First-principles data

W2TiVO8 (Imm2, orthorhombic), neutral interstitial oxygen, 36-atom cell; hybrid DFT (HSE06); near-Fermi-level density of states (DOS, window half-width ≈ 0.4 eV): 0.090 states/eV per atom; spin polarization around the Fermi energy: 16.94 %; total magnetic moment per cell: 6.599 Bohr magnetons; largest atomic spin magnetic moment: 1.659 Bohr magnetons
Nb2W4C3N3 (P3m1, trigonal), tantalum atom occupying a niobium lattice site (next to 6 C), 16.7% Ta; MS1; near-Fermi-level density of states (DOS, window half-width ≈ 0.4 eV): 0.252 states/eV per atom
Co3Ga3Ge (R-3m, rhombohedral); DFT (r2SCAN); a-axis length: 7.965 Å; lattice parameter c: 4.949 Å
LiMgPdSn (F-43m, cubic); PET-MAD-S 1.6 (machine-learned potential); formation enthalpy: -0.60 eV atom⁻¹
ZrSn4S4Se6 (P3m1, trigonal), neutral selenium monovacancy (site 5 of 6), 45-atom cell; mBEEF (remark: doubtful: the moment doesn't fit the electron count, so bands are partly filled on this k-mesh); computed max. energy gap near EF: 0.357 eV; computed energy gap between occupied and unoccupied states: 0.000 eV
Ga2GeSe (I-42d, tetragonal); hybrid DFT (HSE06); average volume per atom: 24.0 Å³ per atom
HfW3N2 (P4mm); optPBE-vdW; near-Fermi-level density of states (DOS, window half-width ≈ 0.4 eV): 0.321 states/eV per atom
Nb2Fe3Al (P63/mmc, hexagonal); PET-OMat-S (machine-learned potential); bulk modulus: 181 GPa
ZrSnS3Se (P3m1, trigonal), tantalum atom occupying a zirconium lattice site (site 2 of 2), 1 in 6; HSE06+D3(BJ); computed energy gap between occupied and unoccupied states: 0.000 eV
Be2Hf (P6/mmm, hexagonal), niobium atom occupying a hafnium lattice site, 1 in 12; hybrid DFT (HSE06); near-Fermi-level density of states (DOS, window half-width ≈ 0.4 eV): 0.398 states/eV per atom
Fe5Ni3B4 (Amm2, orthorhombic), neutral iron monovacancy (site 1 of 4), 36-atom cell, from the pure elements; DFT (r2SCAN); ΔEf: 1.40 eV
Rb2RhF6 (P-3m1, trigonal); vdW-DF2; largest atomic spin magnetic moment: 0.693 Bohr magnetons
Ti4SnPN2 (P-6m2), (11-20) surface, 4.7 Å film; DFT-PBEsol; near-Fermi-level density of states (DOS, window half-width ≈ 0.2 eV): 0.608 states/eV per atom
K2SrZn2S4 (C2/m, monoclinic), selenium atom occupying a sulfur lattice site (3-fold site), 1 in 24; r2SCAN+D3(BJ) (remark: doubtful: it includes the strain energy of another functional's geometry); substitution energy: 0.25 eV
HgInAsSe (R3m, rhombohedral), titanium atom occupying an indium lattice site, 1 in 7; DFT (r2SCAN) (remark: doubtful: the run may have ended in a false, metastable or unconverged electronic or spin state); substitution energy: -0.06 eV
Ti4Co (I4/m, tetragonal); DFT (LDA); near-Fermi-level density of states (DOS, window half-width ≈ 0.2 eV): 1.338 states/eV per atom
VOF2 (Imm2); r2SCAN+D3(BJ); largest atomic spin magnetic moment: 1.081 Bohr magnetons
La4BiAs2 (P21/m, monoclinic), neutral interstitial arsenic, 28-atom cell, from the pure elements; BEEF-vdW (remark: doubtful: it includes the strain energy of another functional's geometry); ΔEf: -0.70 eV
Ru4IrNiAl4 (P4mm, tetragonal), (110) facet, 8.3 Å film; hybrid DFT (HSE06); computed bandgap energy: 0.00 eV
WMo3S2Se6 (Pm), neutral Se vacancy (site 2 of 6), 24-atom cell, from the pure elements; r2SCAN+rVV10; ΔEf: 3.07 eV
MgZn3O4 (Cmmm, orthorhombic); GW (G0W0 from r2SCAN); computed max. energy gap near EF: 3.438 eV; computed energy gap between occupied and unoccupied states: 3.438 eV [experiment: MgZn3O4 (alloy, P63mc): band gap = 3.83 eV (film, optical absorption)]
La2Rh2Pd4B (P4/mmm), In substituting for Pd (13-fold site), 1 in 16; hybrid DFT (HSE06); substitution energy: 1.08 eV
SnPtO4 (I41md, tetragonal), (110) facet, 4.6 Å film; HISS+SOC; valence band maximum below the vacuum level: 8.50 eV
K2NiF4-type Ca2SiO4 (I4/mmm), (001) surface, 11.6 Å film; hybrid DFT (HSE06); surface energy: 0.80 J/m²